First-principles data

| Compound | Symmetry | System | Method | Remark | Result | experiment |
|---|---|---|---|---|---|---|
| Zr11VO24 | Pmm2 | +2% biaxial strain in the (001) plane | PBE | - | volume per atom 11.8 Å³ per atom | - |
| CsCl-type LiAg | Pm-3m | -2% uniaxial strain along [110] | PBEsol | - | volume per atom 15.0 Å³ per atom | unstrained LiAg (Pm-3m): volume 15.90 Å³/atom (diffraction) |
| Fe8Co5Pd3 | Cmm2 | -3% biaxial strain in the (001) plane | EAM (force field) | doubtful: it relaxed to a cell whose proportions differ from the given one's by over 8% | volume per atom 11.6 Å³ per atom | - |
| Pb2GaSbO6 | P4/mmm | -2% biaxial strain in the (100) plane | PET-OMAD-S (machine-learned potential) | - | volume per atom 12.2 Å³ per atom | - |
| HfZrCN | P4/mmm | - | PET-MAD-S 1.6 (machine-learned potential) | - | Hill shear modulus 160.0 GPa; E_Hill 383.1 GPa; elastic modulus C11 399.4 GPa; elastic modulus C12 158.4 GPa; elastic modulus C13 68.82 GPa; elastic modulus C33 508.1 GPa | - |
| PtSb | P63/mmc | started as wurtzite | LDA | doubtful: it includes the strain energy of another functional's geometry | relative energy E_rel (reference: P63/mmc structure) 315.1 meV per atom | - |
| HfPtS2Se2 | - | nanosheet, +3.2% biaxial strain in its plane | LDA | doubtful | ionization energy 6.19 eV | - |
| Ba2YCu5S6 | C2/m | +1.5% biaxial strain in the (100) plane | PBE | - | volume per atom 20.9 Å³ per atom | - |
| GaSe | - | nanosheet, -3% uniaxial strain in its plane, at right angles to a shortest lattice vector | HSE06@PBE | - | calculated electronic band gap 2.74 eV | - |
| Ru2CoNiSi8 | Cm | +2% uniaxial strain along [010], other dimensions held | PBE | - | calculated electronic band gap 0.00 eV | - |
| Ta3BiN4O4 | Cm | - | CHGNet 0.3.0 (machine-learned potential) | - | volume per atom 14.6 Å³ per atom | - |
| Sr2CrAlO5 | Ima2 | - | PBE+U | - | volume per atom 13.3 Å³ per atom | - |
| beta-BiI | - | - | PET-MAD-S 1.6+D3(BJ) (machine-learned potential) | - | volume per atom 40.6 Å³ per atom | volume 39.78 Å³/atom (diffraction) |
| Li2Fe2PAs | P4mm | -1.5% uniaxial strain along [001] | PBEsol | - | a-axis lattice constant 3.715 angstrom; c-axis length 5.892 angstrom; density 4.728 g/cm3; mean nearest-neighbour (NN) spacing 2.352 angstrom; shortest P–X distance (X in the first shell) 2.194 angstrom; first-shell P bond distance (max.) 2.194 angstrom | - |
| CdZnSe2 | P-4m2 | - | Stillinger-Weber (force field) | - | volume per atom 25.1 Å³ per atom | - |
| Mg7S5Se2 | I-4m2 | - | SevenNet-l3i5+D3(BJ) (machine-learned potential) | - | volume per atom 23.3 Å³ per atom | - |